Simulation summary

When Zn$_2$Be$_2$Se$_3$S [Pmn2$_1$] is calculated with r²SCAN, the bulk modulus is 75 GPa.
We ran r2SCAN+rVV10 on CsBa$_3$(CN$_2$)(N$_3$)F$_4$ [P$\bar{4}$2m] and found that its bulk modulus is 45 GPa.
When NiCuAl$_2$ [Fm$\bar{3}$m] is calculated with r²SCAN, the bulk modulus is 159 GPa.
When FeNi$_3$Ge$_4$ [Pm] is calculated with r²SCAN, the bulk modulus is 132 GPa.
When FeTiMo$_{15}$S$_{31}$ [P1] is calculated with r²SCAN, the bulk modulus is 47 GPa.
We ran r2SCAN+rVV10 on Ca$_{15}$GeSi$_{16}$N$_{32}$ [P1] and found that its bulk modulus is 140 GPa.
When CuTaS$_3$ [P$\bar{1}$] is calculated with r²SCAN, the bulk modulus is 80 GPa.
We ran r²SCAN on PbO$_2$ (lead(IV) oxide) [Pbcn] and found that its bulk modulus is 124 GPa. As measured, PbO2 (III) has a bulk modulus of 223 GPa.
When Li4HgCdSn2S8 [P-4] is calculated with r2SCAN+rVV10, the bulk modulus is 41 GPa.
We ran r2SCAN+rVV10 on PtSbI [P-1] and found that its bulk modulus is 37 GPa.
We ran r²SCAN on Sc3ZrN4 [I4/mmm] and found that its bulk modulus is 228 GPa.
When CaGa$_2$O$_4$ (monocalcium gallate) [Pna2$_1$] is calculated with r²SCAN, the bulk modulus is 88 GPa.
We ran r²SCAN on CaBi$_2$MgCdI$_2$Br$_{10}$ [C2] and found that its bulk modulus is 10 GPa.
When BeB12H12 [C2/c] is calculated with r²SCAN, the bulk modulus is 11 GPa.
When Ba$_2$La$_2$Bi$_3$ [I2$_1$3] is calculated with r2SCAN+rVV10, the bulk modulus is 40 GPa.
We ran r²SCAN on Cs$_2$BaZn$_4$Ga$_4$Sb$_8$O$_{32}$ [P1] and found that its bulk modulus is 121 GPa.
We ran LDA on MoC (molybdenum monocarbide) [I4$_1$md] and found that its bulk modulus is 391 GPa.
We ran r²SCAN on Ba$_2$GaTaO$_6$ [Fm$\bar{3}$m] and found that its bulk modulus is 172 GPa.
When Mg$_3$(PO$_4$)$_2$ (tribasic magnesium phosphate) [Cmce] is calculated with r²SCAN, the bulk modulus is 139 GPa. Measurements on Mg3(PO4)2 (chopinite (Mg-sarcopside), Mg3(PO4)2-II, P21/c) find a bulk modulus of 81.6 GPa (powder, 300 K, synchrotron energy-dispersive XRD).
We ran r²SCAN on Ag5AlS4 [I-4] and found that its bulk modulus is 59 GPa.
We ran r²SCAN on Al3Mo8N16 [P2/m] and found that its bulk modulus is 200 GPa.
We ran r2SCAN+U on double perovskite Sr$_2$MnMoO$_6$ [P2$_1$/c] and found that its bulk modulus is 136 GPa.
When Sc$_2$Hf$_8$Sn$_2$N$_9$ [R$\bar{3}$m] is calculated with r²SCAN, the bulk modulus is 184 GPa.
We ran r²SCAN on Mg$_2$ZrSn$_2$Se$_8$ [P2$_1$2$_1$2$_1$] and found that its bulk modulus is 44 GPa.
We ran r2SCAN+U on PdTi$_{16}$V$_7$O$_{40}$ [P$\bar{1}$] and found that its bulk modulus is 187 GPa.
We ran r²SCAN on Li13GaNb14O28 [P-3] and found that its bulk modulus is 160 GPa.
We ran r²SCAN on In2VO4(AsO4) [Amm2] and found that its bulk modulus is 85 GPa.
We ran r²SCAN on Ti$_2$Ir$_2$SnS [I$\bar{4}$2d] and found that its bulk modulus is 163 GPa.
We ran r²SCAN on SrAg$_3$Ru$_4$O$_{12}$ [C2/m] and found that its bulk modulus is 104 GPa.
We ran r2SCAN+rVV10 on K$_2$SbOF$_5$ [Cm] and found that its bulk modulus is 35 GPa.
We ran r²SCAN on LiPt5Cu3 [P-31m] and found that its bulk modulus is 201 GPa.
When Hf$_5$Au$_4$ [I4/mmm] is calculated with r²SCAN, the bulk modulus is 149 GPa.